Simulation summary

Compound & Space group & lab value & Functional & Volume per atom [Å^3/atom] \\
\hline
Ag3RhCl6 & P2_1/c & - & r2SCAN meta-GGA & 21 \\
Th4CuAl7 & P-6m2 & - & r2SCAN meta-GGA & 23 \\
PbLaBiO6 & P312 & - & r²SCAN+rVV10 & 15 \\
Y2Pd2In & P4/mbm & - & r2SCAN meta-GGA & 22 \\
V2B3 & Cmcm & volume = 8.41 Å³/atom (diffraction) & r2SCAN meta-GGA & 8 \\
Sr2PO3N & C2/m & - & r2SCAN meta-GGA & 14 \\
BaAg2Sn2 & I4/mmm & volume = 26.26 Å³/atom (diffraction) & DFT (PBE) & 28 \\
Rb4TiO4 & C2/c & - & r2SCAN meta-GGA & 22 \\
ReAl & P4/nmm & - & DFT (PBE) & 14 \\
Ho2CF2 & P-3m1 & - & r2SCAN meta-GGA & 14 \\
ZnGaAsI & P6_3/mmc & - & HSE06+D3 & 26 \\
Li2PdH6 & Fm-3m & - & r²SCAN+rVV10 & 8 \\
iron disilicide & Cmcm & FeSi2 (P4/mmm): volume = 12.88 Å³/atom (diffraction) & r2SCAN meta-GGA & 13 \\
Ca2ErCu3 & P3m1 & - & r2SCAN meta-GGA & 25 \\
KLaGeSe4 & P2_1 & - & r²SCAN+rVV10 & 29 \\
Cu2ScInO4 & P2/m & - & r2SCAN meta-GGA & 13 \\